Calculated properties

Calculations on Zn2Pd2MgBa (P-3m1, trigonal) (under biaxial strain of +0.5% in the (11-20) plane) with PET-OMat-S (machine-learned potential) (remark: without LO-TO splitting) yield a highest Γ-point phonon frequency of 225 cm^-1.

Calculations on C49 TiSi2 (under biaxial strain of -1% in the (100) plane) with r2SCAN (remark: without LO-TO splitting) yield a highest Γ-point phonon frequency of 482 cm^-1.

With PBEsol, we obtain for Al4CoRu2 (R-3m, rhombohedral) (uniaxial ε_[11-20] = +2%, ε⊥ = 0) (remark: without LO-TO splitting) a highest Γ-point phonon frequency of 346 cm^-1.

With PET-OMAD-S (machine-learned potential), we obtain for Al4Ga2Sr (Cmmm, orthorhombic) (remark: without LO-TO splitting) a highest Γ-point phonon frequency of 283 cm^-1.

With HSE12s, we obtain for C40 VSi2 (P6_222, hexagonal) (+2.25% shear, axes [11-20] and [1-100]) (remark: without LO-TO splitting) a highest Γ-point phonon frequency of 462 cm^-1.

Calculations on LiNbO3-type MgTiO3 (R3c) with rigid-ion Morse (force field) (remark: without LO-TO splitting) yield a highest Γ-point phonon frequency of 822 cm^-1. Experiment gives MgTiO3 (R-3) a highest zone-centre phonon of 714 cm⁻¹ (powder, 293 K, Raman spectroscopy).

With PBEsol, we obtain for GaPdAg (P-6m2, hexagonal) (remark: without LO-TO splitting) a highest Γ-point phonon frequency of 220 cm^-1.

With PBEsol, we obtain for In2Se (Cmcm) (on the lattice of In2Te) (remark: without LO-TO splitting) a highest Γ-point phonon frequency of 99 cm^-1.

Calculations on HfBa6O8 (Fm-3m, cubic) (pressure: 1 GPa) with r2SCAN (remark: without LO-TO splitting) yield a highest Γ-point phonon frequency of 559 cm^-1.

Calculations on SnFeRuZr (F-43m, cubic) (uniaxial ε_[110] = +2.4%, ε⊥ = 0) with r2SCAN (remark: without LO-TO splitting) yield a highest Γ-point phonon frequency of 224 cm^-1.

With r2SCAN, we obtain for YMn2Ga2C (P4/mmm) (remark: without LO-TO splitting) a highest Γ-point phonon frequency of 525 cm^-1.

With r2SCAN+rVV10, we obtain for Sb4Te4SeS (P2/m, monoclinic) (remark: without LO-TO splitting) a highest Γ-point phonon frequency of 187 cm^-1.

Calculations on CdKSbCl6 (P312, trigonal) with HISS+SOC (remark: without LO-TO splitting) yield a highest Γ-point phonon frequency of 257 cm^-1.

With r2SCAN+D3(BJ), we obtain for BiBaO2I (I4mm, tetragonal) (remark: without LO-TO splitting) a highest Γ-point phonon frequency of 404 cm^-1.

With PBEsol, we obtain for TaS4 (P4/mcc) (remark: without LO-TO splitting) a highest Γ-point phonon frequency of 376 cm^-1.

With SevenNet-0 (machine-learned potential), we obtain for ilmenite SnCdO3 (remark: without LO-TO splitting) a highest Γ-point phonon frequency of 566 cm^-1.